First-principles data

Experiment gives Pt (Fm-3m) a volume of 15.08 Å³/atom (diffraction).
Task: estimate the DFT-PBE result for Pt (platinum).
Answer: mean atomic volume 15.6 Å^3/atom

Experiment gives CaZrO3 (Pnma) a volume of 12.87 Å³/atom (diffraction).
Task: estimate the DFT (LDA) result for CaZrO3 (calcium zirconium trioxide) [Pnma].
Answer: mean atomic volume 12.4 Å^3/atom

Q: What does DFT-PBEsol give for TlAl [Cmmm]?
A: The mean atomic volume is 23.2 Å^3/atom.

Task: estimate the PET-OMat-S (machine-learned potential) result for Ga2TeS [P4/mmm] (at 1 GPa).
Answer: mean atomic volume 22.1 Å^3/atom